Compound, Symmetry, Theory, Result, experiment
orthorhombic Sc-Co compound Sc5Co (001), Cmcm, r²SCAN, work function Φ 3.2 eV, -
orthorhombic iron iridium oxide (FeIrO4), Cmmm, r2SCAN+U, shear modulus 98 GPa; Young modulus 257 GPa, -
Ta6Fe7 μ phase, -, r²SCAN, shear modulus 103 GPa; Young modulus 261 GPa, Young's modulus 269 GPa (nanoindentation)
cubic copper vanadium oxide (CuVO3), Im-3, r²SCAN, magnetic moment 0.0 μB/atom, -